DFT results

With GGA-PBEsol, we obtain for GeSn5N8 (F-43m) (remark: doubtful) a directionally averaged hole effective mass (harmonic mean) of 0.750 m_0. With HSE06, we obtain for Cu2SnTe3 (Imm2) (at 1 GPa) (remark: doubtful) a computed band-gap energy of 0.29 eV. With HSE06+D3, we obtain for Zr2TiS4Se2 (P3m1) a volume of 22.9 A^3/atom. With CHGNet 0.3.0 (machine-learned potential), we obtain for B19 TiPd a volume of 15.6 A^3/atom. Experiment gives TiPd (Pm-3m) a volume of 16.08 Å³/atom (diffraction). With MACE-MPA-0 (machine-learned potential), we obtain for Mn2Fe2Pt3 (Imm2) (remark: without LO-TO splitting) a maximum zone-center phonon frequency (no LO-TO splitting) of 213 cm^-1. With HSE06, we obtain for Ge6SSe3Te2 (P3m1) (+1% biaxial strain in the (0001) plane) a computed direct band gap of 0.896 eV, a directionally averaged hole effective mass (harmonic mean) of 0.423 m_0, an elastic strain energy of 1.382 meV per atom and an avg. in-plane stress (+ = tension) of 0.976 GPa. Calculations on titanium dioxide-B with HSE06 yield a minimum distance from Ti to its nearest neighbors of 1.753 angstrom and a longest Ti bond length in the first coordination shell of 2.120 angstrom. Calculations on Sc5PdSi4 (P4/mmm) with r²SCAN (remark: doubtful: the cell's symmetry or starting geometry may have kept it from a lower structure) yield a lowest zone-centre optic mode frequency (negative when imaginary) of -26.96 cm^-1. Calculations on BeHgZn3Se5 (C2) (C2 order with 50% unlike pairs) with HSE06 yield a heat of formation of -0.74 eV atom⁻¹. Calculations on TiPdPb (F-43m) with LDA yield a bulk elastic modulus of 133 GPa. Calculations on Al5Ga3N6Sb2 (Cm) with r²SCAN yield a heat of formation of -0.49 eV atom⁻¹. Calculations on C4H20B4Cl2P2O6 (P-1) with HSE06+D3 yield an a-axis lattice constant of 4.920 angstrom, a unit-cell edge length b of 8.998 angstrom, a lattice constant c of 9.645 angstrom, a calculated density of 1.458 g cm⁻³ and a mean distance to the closest neighbouring atom of 1.211 angstrom. With rev-vdW-DF2, we obtain for NbCr2Se5S (Cm) (+1% uniaxial strain along [010]) a longest Se bond length in the first coordination shell of 2.609 angstrom and a mean ε_trans of -0.229 %. Calculations on Ti4Mn2Ir4NiPtAl4 (I-42m) with AM05 yield a D(E) averaged from about 0.4 eV below to about 0.4 eV above E_F of 0.372 states/eV per atom. Calculations on CdHgSSe (Ima2) with Stillinger-Weber (force field) yield a bulk elastic modulus of 58 GPa. With Stillinger-Weber (force field), we obtain for Zn4S2SeTe (I-42m) a bulk elastic modulus of 81 GPa.